We ran r²SCAN50 on WSnCu6Se4S4 (space group Imm2) and found that its V/N is 21.5 A^3/atom.
We ran vdW-DF-cx on Cu4Zn2Al (space group I4/mmm) and found that its V/N is 13.7 A^3/atom.
We ran PBEsol on Ru3Ta2Zr (space group P4/mmm) and found that its V/N is 16.1 A^3/atom.
We ran PBEsol on AlTa (space group P6_3/mmc) and found that its V/N is 16.9 A^3/atom.
Experimentally, unstrained Mg2Si (Fm-3m) has a volume of 21.34 Å³/atom (diffraction). When dimagnesium silicide (Mg2Si) (space group Fm-3m) ((110)-plane biaxial strain: +1.5%) is calculated with rSCAN, the V/N is 21.6 A^3/atom.
In the lab, Si3N4 (P63/m) shows a volume of 10.39 Å³/atom (150 K, diffraction). We ran r²SCAN+rVV10 on β-Si3N4 (space group P63/m) and found that its V/N is 10.4 A^3/atom.
We ran PBEsol on ScBC (space group P6_3/mmc) and found that its V/N is 8.7 A^3/atom.
We ran PBEsol on Y2CuIr (space group P4/mmm) and found that its V/N is 19.6 A^3/atom.
When PtPd2Ta (space group P4/mmm) is calculated with MACE-MPA-0 (machine-learned potential), the V/N is 15.8 A^3/atom.
We ran r2SCAN on ordered Ge0.5Si0.5 (space group Iba2) and found that its V/N is 19.6 A^3/atom.
As measured, Sc (P63/mmc) has a volume of 25.00 Å³/atom (diffraction). When hcp scandium (space group P6_3/mmc) is calculated with TPSS, the V/N is 24.1 A^3/atom.
Measurements on K2TeO4 (Pnma) find a volume of 18.52 Å³/atom (diffraction). We ran LDA on potassium tellurate(VI) (K2TeO4) (space group I4/mmm) and found that its V/N is 14.4 A^3/atom.